DFT results

Crystal  Space group  Case  Method  Remark  Result  lab value
MoCuAl$_{2}$  P4/mmm, No. 123  -  SevenNet-l3i5 (machine-learned potential)  -  elastic stiffness coefficient c$_{44}$ 78.56 GPa; ν$_{H}$ 0.370; longitudinal wave velocity of the polycrystalline aggregate 6.167 km/s; aggregate shear-wave velocity V$_{S}$ 2.805 km/s; Debye temperature from elastic constants 387.7 K  -
γ-magnesium orthogermanate  -  -1% isotropic strain within the (001) plane  HSE06  -  calculated E$_{g}$ (direct) 5.328 eV  Mg2GeO4 (spinel, Fd-3m): optical gap = 5.1 eV (film, spectroscopic ellipsometry)
KRbZrClI$_{3}$Br$_{2}$  P1, No. 1  -  HSE06  -  E$_{f}$ -1.69 eV atom⁻¹  -
YSc$_{2}$InN  P4/mmm, No. 123  -  PBEsol  -  E$_{f}$ -1.17 eV atom⁻¹  -
Ba$_{2}$TiNbO$_{6}$  Fm-3m, No. 225  at a pressure of 2 GPa  PBEsol+DMFT  -  largest long-lived d-shell local moment in the paramagnetic state 0.148 μB; largest instantaneous d-shell moment m$_{inst}$ 1.426 μB; quasiparticle mass enhancement factor m*/m$_{b}$ 1.250  -
SrSe$_{3}$  P-42$_{1}$m, No. 113  -  TASK  -  hole effective mass m$_{h}$* harmonically averaged over directions 1.389 m0  -
FePbF6  Fm-3m  -  PBEsol+DMFT  -  largest long-lived d-shell local moment in the paramagnetic state 4.651 μB; largest instantaneous d-shell moment m$_{inst}$ 4.691 μB  -
HfZr3F8  R3m  -  SevenNet-0+D3(BJ) (machine-learned potential)  -  frequency of the lowest Γ-point optical mode (negative values denote imaginary frequencies) 65.04 1/cm  -
Ag2HgSiSe3Te  Cm  -  r2SCAN  without LO-TO splitting  maximum zone-center phonon frequency (no LO-TO splitting) 400 1/cm  -
CaZn$_{3}$O$_{4}$  Amm2, No. 38  -  r2SCAN  -  D$_{calc}$ 4.547 g/cm3; average nearest-neighbor distance ⟨d$_{NN}$⟩ 1.985 angstrom; unit cell dimension a 3.382 angstrom; b 7.854 angstrom; c lattice constant 8.256 angstrom; average Ca-site bond length (4 nearest neighbors) 2.196 angstrom  -
ordered Hf$_{0.75}$Zr$_{1.25}$Al  Cm, No. 8  -  r2SCAN  -  electronic DOS in a window of about ±0.4 eV centered on the Fermi energy 0.633 states/eV per atom; frequency of the highest optical mode at Γ in the computed cell 348.5 1/cm; mixing energy relative to Zr$_{2}$Al and Hf$_{2}$Al in the P-62m structure 4.266 meV/atom  -
Sn4Se3Te  R-3m  -  r2SCAN  -  volume per atom 28.4 Å³/atom  -
Ag2Zn2TeO6  C2/m  -  PBEsol+U  -  electron band mass 0.47 m0  -
Y$_{2}$Ni$_{6}$B  Fm-3m, No. 225  -  SevenNet-l3i5 (machine-learned potential)  without LO-TO splitting  maximum zone-center phonon frequency (no LO-TO splitting) 461 1/cm  -
Mo3Ir  Pm-3n  at 7.5 GPa  PBEsol+DMFT  -  largest long-lived d-shell local moment in the paramagnetic state 0.116 μB; largest instantaneous d-shell moment m$_{inst}$ 1.762 μB; quasiparticle mass enhancement factor m*/m$_{b}$ 1.103  -
NaLiZnS$_{2}$  P3m1, No. 156  -  PBEsol  without LO-TO splitting  maximum zone-center phonon frequency (no LO-TO splitting) 440 1/cm  -
TiWCu  P4/nmm, No. 129  -  HSE06  -  calculated bandgap energy 0.00 eV  -
ZrNbAs  P4/nmm, No. 129  -  MS-PBEl  -  electronic DOS in a window of about ±0.2 eV centered on the Fermi energy 0.584 states/eV per atom  -
K2NaLiTeSe  I212121  -  r2SCAN  -  E$_{f}$ -1.26 eV atom⁻¹  -
ordered Mg$_{0.25}$Zn$_{0.75}$Te  P-43m, No. 215  +3% (110) biaxial strain, out-of-plane dimension fixed  r2SCAN  -  average nearest-neighbor distance ⟨d$_{NN}$⟩ 2.716 angstrom; min. Mg–1NN distance 2.810 angstrom; longest Mg bond length in the first coordination shell 2.829 angstrom  -
ordered Si$_{0.5}$Ge$_{0.5}$O$_{2}$  P1, No. 1  at a pressure of 6 GPa  HSE06  -  calculated E$_{g}$ (direct) 6.644 eV  -
K$_{2}$AuI  Fm-3m, No. 225  -  r2SCAN  -  frequency of the lowest Γ-point optical mode (negative values denote imaginary frequencies) 47.47 1/cm  -
KCuSe  Cmcm  -  SevenNet-l3i5 (machine-learned potential)  -  volume per atom 34.2 Å³/atom  KCuSe (P63/mmc): volume = 24.06 Å³/atom (diffraction)
NbSn$_{2}$  I4/mcm, No. 140  -  rSCAN  -  electronic DOS in a window of about ±0.2 eV centered on the Fermi energy 0.587 states/eV per atom  -
InGa$_{3}$As$_{2}$Sb$_{2}$  Amm2, No. 38  -  r2SCAN+D4  -  volume per atom 26.9 Å³/atom  -
CoRh$_{3}$O$_{8}$  R-3m, No. 166  -  HISS  -  maximum local spin moment 0.786 μB  -
gallium oxide  Pbcn, No. 60  +2% (100) biaxial strain, out-of-plane dimension fixed  PET-OMat-S+D3(BJ) (machine-learned potential)  -  E$_{strain}$ 10.49 meV/atom; average in-plane stress (σ$_{xx}$ + σ$_{yy}$)/2 (tensile > 0) 8.209 GPa  -
B19 MoIr  Pmma  -  HSEsol  -  electronic DOS in a window of about ±0.2 eV centered on the Fermi energy 0.517 states/eV per atom; ⟨v$_{F}$⟩ 6.786 10⁵ m/s  -
Ba$_{2}$SrCa$_{7}$Zn$_{2}$  I4mm, No. 107  lattice fixed to that of Ba$_{2}$SrCa$_{7}$Mg$_{2}$  PBEsol  without LO-TO splitting  maximum zone-center phonon frequency (no LO-TO splitting) 175 1/cm  -
In$_{3}$Al$_{4}$P$_{4}$As$_{3}$  R3m, No. 160  at a pressure of 1 GPa  r2SCAN  -  frequency of the lowest Γ-point optical mode (negative values denote imaginary frequencies) 34.30 1/cm  -
Sc6O  P-31m  -1.5% uniaxial strain along [0001]  r2SCAN-L  -  electronic DOS in a window of about ±0.2 eV centered on the Fermi energy 1.470 states/eV per atom; E$_{strain}$ 2.017 meV/atom; tension-positive uniaxial stress -1.892 GPa  -
Fr2KYBr6  Fm-3m  -  r2SCAN+SOC  doubtful  electron band mass 0.78 m0  -